First-principles data

## MoMg3O6 (R3, rhombohedral), ion: Cu, by: interstitial, directions: 1
a learned potential (on structures that it relaxed and DFT didn't) results
MLFF-predicted migration energy E_m of Cu_i along the easiest route: 1.409 eV

## GdNaO2 (I41/amd, tetragonal), (101) surface
r2SCAN meta-GGA results
specific surface energy: 0.81 J m⁻²

## ScGaN2 (Pmc21)
r2SCAN meta-GGA results
shear modulus G: 55 GPa
elastic modulus (E): 148 GPa

## perovskite RuYO3, Be_i center
r2SCAN meta-GGA results
interstitial beryllium binding energy: 0.46 eV
ΔV on adding one Be atom: 5.2 Å3
difference in total cell magnetic moment (with minus without one interstitial Be atom): 0.00 Bohr magnetons

## Tb2Se3 (Pnma, orthorhombic)
HSE06 hybrid DFT results
remark: 4f levels left out
calculated E_g^dir: 0.92 eV

## BiNdLi (Pnma, orthorhombic), (010) surface
r2SCAN+rVV10 results
workfunction: 3.29 eV

## Fe8Mn (I4/mmm, tetragonal)
r2SCAN meta-GGA results
density: 7.79 g/cm³
energy relative to the most stable decomposition products: 47 meV atom⁻¹
cohesive energy: 4.46 eV per atom
DOS at the Fermi level: 0.70 per eV per atom

## Ga2GeO5 (P-1, triclinic)
G0W0 from r2SCAN results
calculated E_g,dir − E_g (G0W0, no excitonic effects): 0.10 eV

## TiSc2 (I4/mmm, tetragonal), spin-restricted
r2SCAN meta-GGA results
density: 3.43 g/cm³
cohesive energy: 4.11 eV per atom
DOS at the Fermi level: 1.606 per eV per atom

## TiSc4N5 (Immm, orthorhombic)
r2SCAN meta-GGA results
calculated bandgap energy: 0.00 eV

## LiLaC2N4 (P21/m, monoclinic)
the study of doping limits (r2SCAN, against HSE06's band edges) results
depth of the n-type pinning level below the bottom of the conduction band: 0.38 eV
lowest Fermi level attainable by p-type doping, referenced to the VBM: 1.90 eV

## Sr2MgWO6 (P21/c), (11-3) surface
r2SCAN meta-GGA results
specific surface energy: 1.23 J m⁻²

## Nb2TiZnO8 (P2, monoclinic), (10-1) surface
r2SCAN meta-GGA results
specific surface energy: 1.10 J m⁻²

## Ni5Co5Fe2 (C2/m, monoclinic), (311) surface
r2SCAN meta-GGA results
DFT-r2SCAN adsorption energy of atomic hydrogen: -0.66 eV
DFT-r2SCAN adsorption energy of atomic oxygen: -0.50 eV
difference in adsorption energies (H minus O) at the r²SCAN level: -0.17 eV

## MoGdO5 (P21/c, monoclinic)
HSE06 hybrid DFT results
calculated E_g^dir: 3.88 eV
calculated fundamental gap including spin–orbit effects: 3.76 eV

## InBi3Se6 (R3m, rhombohedral)
HSE06 hybrid DFT results
calculated E_g^dir: 0.97 eV
calculated fundamental gap including spin–orbit effects: 0.31 eV
measured: Bi1.5In0.5Se3 (alloy, R-3m): band gap = 0.6 eV (film, optical)

## Tb2SnS5 (Pbam)
r2SCAN+rVV10 results
shear modulus G: 51 GPa
elastic modulus (E): 128 GPa

## KCdAs (P63/mmc)
HSE06 hybrid DFT results
calculated bandgap energy: 0.49 eV

## CsLaCdTe3 (Cmcm), neutral Cd vacancy
r2SCAN+rVV10 results
total magnetic moment change ΔM upon vacancy formation: 0.00 Bohr magnetons

## GdS2H (R-3m, rhombohedral)
r2SCAN+rVV10 results
site magnetic moment (max.): 6.96 Bohr magnetons
μ_0M: 0.00 T
FM stabilisation energy against the most favourable competing order: -1 meV per magnetic atom

## Zr4O5N2 (I4cm)
derived from HSE06, and from the study of self-trapping (r2SCAN, with the carrier's self-interaction removed), with any spin-orbit correction results
calculated E_g (incl. any SOC shift) − small electron polaron level depth: 2.78 eV

## FeSi-type CoSi
DFT (PBEsol) results
E_form: -0.73 eV per atom
measured: formation enthalpy = -24 kcal/mol (FeSi type)

## InTi3O (Pm-3m, cubic), (221) surface
r2SCAN meta-GGA results
specific surface energy: 1.60 J m⁻²

## Ga16BePb7Te16Se16 (P1, triclinic)
HSEsol results
density: 6.08 g/cm³
energy relative to the most stable decomposition products: 56 meV atom⁻¹

## Sn2Cu4Ca (I4/mcm, tetragonal), (310) surface
r2SCAN meta-GGA results
r2SCAN molecular adsorption energy of CO2: -1.82 eV

## CoTa2Si2 (C2/m, monoclinic)
r2SCAN meta-GGA results
average formation energy E_f for a vacancy set: 1.61 eV

## Heusler GaTiCo2, (331) surface
r2SCAN meta-GGA results
specific surface energy: 2.55 J m⁻²

## CoNdB5O10 (P21/c, monoclinic)
r2SCAN+U results
mean atomic volume: 9.2 Å³/atom
measured: volume = 9.17 Å³/atom (diffraction)

## TiZr5N6 (C2/m, monoclinic)
DFT (PBEsol) results
shear modulus G: 158 GPa
elastic modulus (E): 397 GPa

## tetragonal PdS
r2SCAN meta-GGA results
density: 6.61 g/cm³
energy relative to the most stable decomposition products: -128 meV atom⁻¹
cohesive energy: 3.99 eV per atom
measured: density = 6.6 g/cm³ (298 K), cohesive energy = 3.8 eV per atom

## PdCaSi (P21/c, monoclinic)
revTPSS results
density: 5.05 g/cm³
DOS at the Fermi level: 0.43 per eV per atom

## CaPd4Sb2 (P42/mnm)
r2SCAN meta-GGA results
net magnetization: 0.00 μB/atom